We ran optB88-vdW on magnesium-site cadmium (Cd_Mg) (site 1 of 4) in Mg9In2Al (P4/mmm, No. 123) (1 in 36) and found that its average DOS within approximately ±0.4 eV of the Fermi level is 0.389 states/eV per atom.

We ran DFT (PBEsol) on a ScMnPt2(100) slab (I4/mmm, No. 139) (8.2 Å film) and found that its average DOS within approximately ±0.2 eV of the Fermi level is 0.703 states/eV per atom, its near-E_F spin polarization is -16.43 % and its largest on-site spin moment is 4.166 μB.

We ran DFT (PBEsol) on Sr2ScRuO6 (R-3, No. 148) (remark: not the ground state; doubtful: the moment doesn't fit the electron count, so bands are partly filled on this k-mesh) and found that its average DOS within approximately ±0.4 eV of the Fermi level is 0.260 states/eV per atom, its near-E_F spin polarization is 33.66 % and its largest on-site spin moment is 1.528 μB. Experimentally, Sr2ScRuO6 (P21/c) has an ordered moment of 1.97 μB (for Ru, 3 K, neutron powder diffraction).

When ordered AgSn0.5Ge0.5SiP3 (P1, No. 1) is calculated with HSE06 hybrid DFT, the excess enthalpy over a mechanical mixture of Cm AgGeSiP3 and Cm AgSnSiP3 is 3.302 meV per atom.

When the (010) surface of SrYAuSe3 (P21/m) (10.2 Å film) is calculated with HSE12, the theoretical E_g^dir is 2.440 eV.

We ran r2SCAN meta-GGA on antimony-site bismuth (Bi_Sb) in LaAgSb (P63/mmc, No. 194) (1 in 12) and found that its unit-cell edge length a is 4.725 Å, its c-axis lattice parameter is 17.06 Å, its mean dopant-site bond length (CN = 3) is 2.926 Å and its ΔV_atom/V_atom is 0.427 %.

When SrNi2ZnF8 (Cmmm, No. 65) is calculated with r2SCAN+rVV10, the formation energy per atom is -2.8 eV per atom.

When a Ga2S2Te(010) slab (Cc, No. 9) (13.9 Å film) is calculated with DFT (PBEsol), the E_vac − E_CBM is 4.5 eV.